Computed values

Calculations on orthorhombic As1 Bi1 Ga1 In1 (space group Pmm2, #25) with PET-MAD-S 1.6 (machine-learned potential) yield a volume of 30.1 Å³/atom. Calculations on LiNbO3-type lithium tantalate with HSE06@PBE yield a computed band gap of 5.65 eV. In experiments on it, the band gap is 4.8 eV (powder, UV-vis diffuse reflectance).